Simulation summary

Formula; Space group; System; experiment; Functional; Remark; Result
MgZnO2; P3m1; +3% biaxial strain in the (0001) plane; -; PET-OMat-S (machine-learned potential); -; atomic volume 13 Å^3/atom
19H-SiC; P3m1; -; volume = 10.34 Å³/atom (diffraction); PET-OMAD-S+D3(BJ) (machine-learned potential); -; atomic volume 10 Å^3/atom
Li3Hg; Fm-3m; +0.8% biaxial strain in the (110) plane; unstrained Li3Hg (Fm-3m): volume = 17.65 Å³/atom (diffraction); DFT-PBEsol; -; atomic volume 17 Å^3/atom
NaOH; R3m; +1.5% shear strain between [0001] and [11-20]; -; AM05; -; effective mass of electrons 0.44 m0
rhombohedral Sb; R-3m; -1.5% biaxial strain in the (0001) plane; -; PET-OMAD-S (machine-learned potential); -; frequency of the lowest Γ-point optical mode (negative values denote imaginary frequencies) 100.1 cm-1
W2CoPt; Pmm2; at 8 GPa; -; DFT-PBEsol; -; "near-Fermi-level density of states (DOS, window half-width ≈ 0.2 eV) 0.543 states/eV per atom; mean carrier speed at the Fermi energy 4.625 10⁵ m/s"
ordered RuSi0.25Ge0.75; R3; -; -; DFT-PBEsol; -; compression modulus 203 GPa
ordered In0.2Ga0.8P; R3m; -; -; GFN1-xTB (tight binding); -; "Voigt–Reuss–Hill shear modulus 36.85 GPa; Hill Young's modulus E_H 94.19 GPa; single-crystal elastic constant C11 123.2 GPa; single-crystal elastic constant C12 45.33 GPa; single-crystal elastic constant C13 39.63 GPa; single-crystal elastic constant C33 141.5 GPa"
CsZnF3; Pm-3m; -; -; SCAN; -; calculated energy band gap 4.5 eV
Eu4SnSb2; I-42d; -; -; PBE+U; -; magnetization M 0.0 μB/atom
ordered Zn0.5Cd0.5O; Cm; -1% biaxial strain in the (010) plane; -; DFT-PBE; -; atomic volume 14 Å^3/atom
Sr2PtSO6; I4/m; -; -; DFT-PBEsol; doubtful: it includes the strain energy of another functional's geometry; E_f -1.6 eV atom⁻¹
GdLuBr6; -; two-dimensional (2D) nanosheet; -; DFT (LDA); -; magnetization M 0.9 μB/atom
Ni; Fm-3m; -; density = 8.91 g/cm³ (300 K, bulk), a = 3.524 Å (fcc); DFT-PBEsol; -; "ρ_calc 9.408 g/cm³; average nearest-neighbor distance ⟨d_NN⟩ 2.447 Å; unit-cell parameter a 3.460 Å; mean bond length between the Ni site and its 12 nearest neighbours 2.447 Å"
TaAlN; P4/nmm; -; -; DFT-r2SCAN; doubtful: it includes the strain energy of another functional's geometry; E_f -0.7 eV atom⁻¹
CdCo2O4; Pmmn; -; -; HSE03; -; calculated smallest direct gap 3.123 eV
ZnS; P63/mmc; -; -; PET-MAD-S 1.6 (machine-learned potential); -; ΔE relative to P63mc (form 1) 326.3 meV per atom
Ag3SI; R3; -; volume = 23.27 Å³/atom (diffraction); PET-MAD-S 1.6 (machine-learned potential); -; atomic volume 24 Å^3/atom
ordered Ge2.5Si0.5N4; I-4; -; -; optB88-vdW; doubtful; m_h* (harmonic average over directions) 1.465 m0
Pb2TiSnO6; P4/mmm; -; -; DFT-HSE06; -; calculated energy band gap 3.1 eV
rhombohedral LaAlO3; R-3c; +2.4% uniaxial strain along [1-100]; -; DFT-PBE; -; "elastic strain energy 5.519 meV per atom; uniaxial stress σ (positive in tension) 6.710 GPa"
GeSe; -; two-dimensional (2D) nanosheet, on the lattice of GeTe; -; DFT-PBE; -; calculated smallest direct gap 1.075 eV
ordered GaTe0.25Se0.5S0.25; R3m; +2.4% biaxial strain in the (0001) plane; -; PBE+D3(BJ); -; atomic volume 26 Å^3/atom
La3LuO6; Pm; -; -; DFT-HSE06; -; calculated energy band gap 5.3 eV